r²SCAN predicts that TiNiAs (P63mc) has a shear modulus of 68 GPa and a Young's modulus of 176 GPa. r²SCAN gives NiScSi2 (Cmcm) a shear modulus of 64.5 GPa and a Young's modulus of 168 GPa. GGA-PBE gives B10Gd3Zr2 (P6/mmm) a shear modulus of 173 GPa and a Young's modulus of 395 GPa. r²SCAN gives CoLuSi (Pnma) a shear modulus of 76 GPa and a Young's modulus of 189 GPa. GGA-PBE predicts that gamma-N4Si3 (Fd-3m) has a shear modulus of 247.5 GPa and a Young's modulus of 579 GPa. Measurements on it find a shear modulus of 148 GPa (γ, spinel, nanoindentation) and a Young's modulus of 583.8 GPa (cubic spinel (gamma), ceramic, Brillouin scattering). GGA-PBE gives B2OTi2Zr (Cmmm) a shear modulus of 136 GPa and a Young's modulus of 337 GPa. r²SCAN+rVV10 gives Be2KO8RbV2 (P-3m1) a shear modulus of 23 GPa and a Young's modulus of 59 GPa. r²SCAN predicts that Bi3Cd4Cs (P4/mmm) (spin-restricted) has a shear modulus of 9 GPa and a Young's modulus of 25 GPa. r²SCAN+U gives Co11O16V (R-3m) a shear modulus of 80 GPa and a Young's modulus of 212 GPa. r²SCAN predicts that AlCo4Ga2Mn (P4/mmm) has a shear modulus of 104 GPa and a Young's modulus of 260 GPa. r²SCAN gives LuAuIn (F-43m) a shear modulus of 20 GPa and a Young's modulus of 55 GPa. r²SCAN gives CeFe2B6 (Immm) a shear modulus of 183 GPa and a Young's modulus of 430 GPa. r²SCAN predicts that Ga2Ge2La (P-3m1) has a shear modulus of 31 GPa and a Young's modulus of 81 GPa. r²SCAN+rVV10 predicts that I4La4O4Te3 (P2) has a shear modulus of 14 GPa and a Young's modulus of 34 GPa. r²SCAN gives LuIrGa (Pnma) (no spin) a shear modulus of 39 GPa and a Young's modulus of 106 GPa. r²SCAN gives Cu4Zn3 (R-3m) a shear modulus of 36 GPa and a Young's modulus of 101 GPa. r²SCAN gives Ge2LaMn2 (I4/mmm) a shear modulus of 54 GPa and a Young's modulus of 132 GPa. GGA-PBE gives CNNaO (Pnma) a shear modulus of 4 GPa and a Young's modulus of 10 GPa. r²SCAN gives Pd5Sr3Zn4 (C2/m) a shear modulus of 30 GPa and a Young's modulus of 80 GPa. r²SCAN predicts that B3LaO6 (C2/c) has a shear modulus of 56 GPa and a Young's modulus of 148 GPa. r²SCAN predicts that GeIrNiZn2 (P3m1) has a shear modulus of 42 GPa and a Young's modulus of 116 GPa. r²SCAN predicts that BN4NiTi4 (P4/nmm) has a shear modulus of 160 GPa and a Young's modulus of 403 GPa. r²SCAN predicts that CuSi2V (P4/nmm) has a shear modulus of 114 GPa and a Young's modulus of 279 GPa. r²SCAN predicts that Ti4Al2CN (P-3m1) has a shear modulus of 122 GPa and a Young's modulus of 290 GPa. When Ti2AlC0.5N0.5 (alloy, P63/mmc) is measured, the shear modulus is 123 GPa (300 K, resonant ultrasound spectroscopy) and the Young's modulus is 290 GPa (300 K, resonant ultrasound spectroscopy).